Compound, Space group, System, Method, Remark, Result, experimental value
Mn3Co, P4/mmm, "(110) surface plane, 5.9 Å film", MEAM (force field), -, surface energy 1.58 J/m2, -
IrAlF6, R-3, "neutral F vacancy (VF), 32-atom cell, from the pure elements", SevenNet-l3i5+D3(BJ) (machine-learned potential), -, formation energy 4.19 eV, -
HfPtS4, C2/m, -, r2SCAN+D3(BJ), -, lattice constant a 13.19 Å; lattice constant b 3.576 Å; lattice constant c 12.03 Å; density 6.625 g/cm³; mean distance to the nearest neighbour 2.439 Å; β of the conventional cell 117.6 °, -
Fr2HgF2Cl2, I4/mmm, "(001) surface, 8.0 Å film", HSE06, -, electron affinity 2.36 eV, -
NbTi3O8, C2/m, -, HSE12, -, density of states within about 0.4 eV of the Fermi level 0.239 states/eV per atom, -
Hf2ZrTaS8, C2/m, "sheet, 1 layer", HSE06+D3(BJ), doubtful: it includes the strain energy of another functional's geometry, formation energy -1.53 eV/atom, -
Hf4Zr3ScAl12, P1, -, PBEsol, -, density of states within about 0.4 eV of the Fermi level 0.592 states/eV per atom; energy of mixing from HfZrAl3 and HfScAl3 in the C2 structure 3.513 meV/atom, -
Sn2OF5, C2/m, -, DD-r2SCANH, -, theoretical widest gap near the Fermi level 5.032 eV; theoretical gap between filled and empty levels 5.032 eV, -
filled β-Mn-type Mo3Pd2N, -, "(001) surface plane, 10.2 Å film", r2SCAN+SOC, -, density of states within about 0.2 eV of the Fermi level 0.603 states/eV per atom, -
Ni3GaB, R-3m, -, HSE06, -, density of states within about 0.4 eV of the Fermi level 0.368 states/eV per atom, -
Pt3Ni4Ge4, P3m1, "neutral Ni vacancy (VNi) (next to 6 Ge, 3 Ni and 4 Pt), 33-atom cell", r²SCAN, -, density of states within about 0.4 eV of the Fermi level 0.442 states/eV per atom, -
FePt2, I4/mmm, -, PBEsol+SOC, -, "density of states within about 0.2 eV of the Fermi level 0.792 states/eV per atom; largest spin moment on one atom 2.876 μB; largest orbital moment on one atom, in size 0.058 μB", -
CsClF2, Pnnm, "(010) surface, 7.6 Å film", HSE06, -, ionization energy 8.04 eV, -
Sn4PtS10, P-3m1, "neutral S vacancy (site 4 of 5), 45-atom cell, from the pure elements", rVV10, -, formation energy 1.40 eV, -
Mn2ZrWO8, Cmmm, "(010) surface plane, 3.5 Å film", HSE06, not the ground state, ionization energy 8.13 eV, -
CoAgCu4, P4mm, "neutral Ag-on-Co antisite defect (AgCo), 54-atom cell", r²SCAN, -, density of states within about 0.4 eV of the Fermi level 0.398 states/eV per atom; spin polarisation near the Fermi level -27.74 %; net spin moment of the cell 14.08 μB; largest spin moment on one atom 1.905 μB, -
V2W, P-3m1, "(10-10) surface plane, 11.0 Å film", HSE06, doubtful: it includes the strain energy of another functional's geometry, surface energy 3.13 J/m2, -
Sc5Ga2Si, Fmmm, "substitutional Nb impurity at the Sc site (NbSc) (11-fold site), 1 in 20", rev-vdW-DF2, doubtful: it includes the strain energy of another functional's geometry, substitution energy 0.79 eV, -
Cs2CdNiF6, Fm-3m, "Zn substituting for Cd, 1 in 4", PBEsol, not the ground state, net spin moment of the cell 8 μB; largest spin moment on one atom 1.671 μB, -
Sc3Cu2, P4/mmm, "(101) surface plane, 12.6 Å film", BEEF-vdW, -, work function 3.76 eV, -
Ag8SbP2, C2/m, -, r²SCAN, -, lattice constant a 7.937 Å; lattice constant b 11.32 Å; lattice constant c 4.671 Å; density 8.354 g/cm³; mean distance to the nearest neighbour 2.585 Å; β of the conventional cell 97.39 °, -
Co5CuGa4, P4/mmm, "(110) surface plane, 8.0 Å film", BEEF-vdW, doubtful, work function 4.87 eV, -
MgScAu2, Fm-3m, "neutral Mg vacancy, 64-atom cell", GAM, -, density of states within about 0.4 eV of the Fermi level 0.610 states/eV per atom, -
WTiSi3C5, P3m1, -, r²SCAN, doubtful: the cell's symmetry or starting geometry may have kept it from a lower structure, density of states within about 0.4 eV of the Fermi level 0.290 states/eV per atom, -
alpha-V2O5, Pmmn, -, HSE06, -, theoretical widest gap near the Fermi level 3.422 eV; theoretical gap between filled and empty levels 3.422 eV, "optical gap = 2.3 eV (orthorhombic layered (Pmmn), single crystal, 300 K, transmission EELS)"
Ru3PtPd2Si3, Pm, "neutral Pt vacancy (VPt), 36-atom cell", PBEsol, -, density of states within about 0.4 eV of the Fermi level 0.712 states/eV per atom, -
MgTa2O6, P42/mnm, "C substituting for O (site 1 of 2), 1 in 24", PBEsol, -, net spin moment of the cell 2 μB; largest spin moment on one atom 1.001 μB, -
copper(I) chromite, C2/m, "neutral Cu-on-Cr antisite defect (CuCr), 32-atom cell, from the pure elements", PBEsol, -, formation energy 3.52 eV, -
Na2CdTiO4, I-4, "substitutional N impurity at the O site (NO), 1 in 16", EV93, -, net spin moment of the cell 0.999 μB; largest spin moment on one atom 0.544 μB, -
Na2Ge2BiSbTe6, Cm, -, PET-MAD-S 1.6 (machine-learned potential), -, volume 30.6 Å³/atom, -
Ta3C2N, Ama2, -, vdW-DF-C09, doubtful: it includes the strain energy of another functional's geometry, formation energy -0.72 eV/atom, -
HCuOF, P21/c, -, vdW-DF-C09, -, largest spin moment on one atom 0.544 μB, -